Simulation summary

Compound & Symmetry & Case & Theory & Computed lowest direct bandgap [eV] & experiment \\
\hline
InI (indium iodide) & Cmcm & (010) facet, d_slab = 12.4 Å & LDA & 1.430 & - \\
delafossite CuInO2 (11-20) & - & d_slab = 5.0 Å & HSE06 & 1.360 & - \\
α-PbO & P4/nmm & ultrathin sheet, number of layers: 2 & PBE0@PBE & 3.906 & bulk PbO (P4/nmm): smallest direct gap 2.84 eV (300 K, optical absorption) \\
Na3LiS4 (sodium lithium sulfide) & P-6m2 & (11-20) facet, d_slab = 10.8 Å & PBEsol & 1.118 & - \\
trigonal Te (0001) & P3121 & d_slab = 6.0 Å & PBE & 0.905 & bulk Te (P3221): band gap 0.33 eV \\
alpha-cristobalite GeO2 & P41212 & (100) surface, 7.4 Å film & PBE & 2.486 & bulk GeO2 (rutile, P42/mnm): band gap 4.68 eV (10 K, optical absorption) \\
zinc-blende SiGe & F-43m & (110) surface, 11.7 Å film, hydrogen-capped & PBE0@PBE & 2.197 & - \\
chalcopyrite Ga2PAs (110) & - & d_slab = 5.9 Å & HSE06@PBE & 1.158 & GaP0.5As0.5 (alloy, F-43m): smallest direct gap 2.04 eV (polycrystal, 1e+17 carriers per cm³, 300 K, electroreflectance) \\
La4N2S3 & Pnnm & (100) surface, 13.6 Å film & HSE03 & 1.290 & - \\
SnGeO4 (010) & P21/c & d_slab = 9.4 Å & HSE06@PBE & 3.051 & - \\
MgBe3O4 (magnesium beryllium oxide) & P3m1 & - & PBE & 4.685 & - \\
YIn2N3 (yttrium indium nitride) & Immm & (010) facet, d_slab = 9.7 Å & HSEsol & 1.181 & - \\
GaAlNAs (11-20) & R3m & d_slab = 7.1 Å & PW91 & 0.807 & - \\
Sn2GeSi (11-20) & R3m & slab thickness 8.5 Å, H-passivated & PBEsol & 0.919 & - \\
LiSi2N3 (110) & Cmc21 & d_slab = 9.1 Å & HSE06@PBE & 5.239 & - \\
CdHgZn2S4 (cadmium mercury zinc sulfide) & P3m1 & (11-20) facet, d_slab = 4.0 Å & vdW-DF-cx & 2.505 & - \\